Computed values

Within GW (G0W0 from r²SCAN), InAlP2 (space group P3m1) is found to have a calculated direct gap E_g,dir of 2.543 eV. Measurements on In0.5Al0.5P (zincblende random alloy, F-43m) find a smallest direct gap of 2.6 eV (film, low-temperature optical absorption).

Within HSE06, Mg4HgSTe4 (space group R3m) is found to have a calculated direct gap E_g,dir of 1.462 eV.

InGaAl2O6 (space group R3m) was studied in r²SCAN+D3(BJ), where its calculated direct gap E_g,dir equals 3.165 eV.

Al2BP2As (space group P3m1) (ε_biax = -1.5% in the (10-10) plane) was studied in GW (G0W0 from r²SCAN), where its calculated direct gap E_g,dir equals 2.176 eV.

SrNbNO2 (space group I4cm) (+1% uniaxial strain along [110]) was studied in r²SCAN+rVV10, where its calculated direct gap E_g,dir equals 1.708 eV. As measured, unstrained SrNbNO2 (alloy, I4/mcm) has a band gap of 1.9 eV (optical absorption edge).

HgBeZn2S2Se2 (space group P2) was studied in GLLB-SC, where its calculated direct gap E_g,dir equals 2.083 eV.

Within PBEsol0, chalcopyrite CuInS2 (space group I-42d) (at a pressure of 4.5 GPa) is found to have a calculated direct gap E_g,dir of 1.922 eV. Experimentally, CuInS2 (I-42d) at ambient pressure has a band gap of 1.39 eV (powder, diffuse reflectance).

Within HSE06, Ba4PBiO (space group I4mm) is found to have a calculated direct gap E_g,dir of 1.112 eV.

Within r2SCAN, K5H4F (space group R-3m) is found to have a calculated direct gap E_g,dir of 4.114 eV.

Sr3BaS4 (space group Pm-3m) was studied in AM05, where its calculated direct gap E_g,dir equals 2.221 eV.

Within HISS, LiLa2NbO6 (space group P21/c) is found to have a calculated direct gap E_g,dir of 5.926 eV.

ZrAuAl (space group F-43m) (-1% biaxial strain in the (001) plane) was studied in SCAN, where its calculated direct gap E_g,dir equals 0.615 eV.

Within HSE06, MgC2 (space group P4_2/mnm) is found to have a calculated direct gap E_g,dir of 4.024 eV.

Within HSE06, Cd4Zn4S5Se3 (space group P3m1) (in the Mg4Zn4S5Se3 lattice) is found to have a calculated direct gap E_g,dir of 1.740 eV.

Li2CdZnP2 (space group R3m) was studied in HSE06, where its calculated direct gap E_g,dir equals 1.839 eV.

Within GW (G0W0 from r²SCAN), rutile SnO2 ([001] axis strained by +3.6%, remaining dimensions unchanged) is found to have a calculated direct gap E_g,dir of 2.286 eV. Experiment gives unstrained SnO2 (P42/mnm) a band gap of 3.5 eV (approximate).

Within HSE06, In2AlAsSb2 (space group P3m1) (+1% biaxial strain in the (0001) plane) is found to have a calculated direct gap E_g,dir of 0.203 eV, an E_strain of 2.062 meV atom⁻¹ and an average in-plane stress (tensile positive) of 1.057 GPa.

Within DD-RSH-CAM, HfSnS4 (space group P-3m1) is found to have a calculated direct gap E_g,dir of 2.832 eV.

Sr6SiGeO2 (space group Imm2) (at a pressure of 0.5 GPa) was studied in mBJ, where its calculated direct gap E_g,dir equals 0.564 eV.

Cd3Zn4O7 (space group R3m) was studied in mBEEF, where its calculated direct gap E_g,dir equals 0.418 eV.

RbMgAgTe2 (space group I-4m2) ([001] axis strained uniaxially by +0.5%) was studied in PBEsol, where its calculated direct gap E_g,dir equals 1.493 eV.

GeSbS3 (space group R-3) (in the GeSbSe3 lattice) was studied in HSEsol, where its calculated direct gap E_g,dir equals 0.984 eV.

Within PBEsol0, Mg2Zn4S3Te3 (space group P3m1) is found to have a calculated direct gap E_g,dir of 1.947 eV.

Within PBEsol, ZnGeAs2 (space group I-42d) (in the ZnGeP2 lattice) is found to have a calculated direct gap E_g,dir of 0.792 eV. Experiment gives unstrained ZnGeAs2 (I-42d) a band gap of 1.15 eV.